How well do first-principles methods describe CaIn2P2 (P63/mmc)?

### Lattice constant c
| source | value | notes |
|---|---|---|
| DFT-PBEsol | 17.28 Å | calculated |
| expt. | 17.408 Å | single crystal, 90 K, single-crystal X-ray diffraction |

### Volume
| source | value | notes |
|---|---|---|
| RPBE | 26.32 Å³/atom | calculated |
| DFT-r2SCAN | 24.81 Å³/atom | calculated |
| DFT-PBE | 25.29 Å³/atom | calculated |
| r2SCAN+rVV10 | 24.51 Å³/atom | calculated |
| HSEsol | 24.06 Å³/atom | calculated |
| DFT-PBEsol | 24.13 Å³/atom | calculated |
| DFT-HSE06 | 24.77 Å³/atom | calculated |
| SevenNet-0+D3(BJ) (machine-learned potential) | 24.44 Å³/atom | calculated |
| PET-MAD-S 1.6 (machine-learned potential) | 24.9 Å³/atom | calculated |
| HSE06+D3 | 23.6 Å³/atom | calculated |
| expt. | 24.39 Å³/atom | 90 K, diffraction |

### Lattice constant a
| source | value | notes |
|---|---|---|
| DFT-PBEsol | 4.015 Å | calculated |
| expt. | 4.022 Å | single crystal, 90 K, single-crystal X-ray diffraction |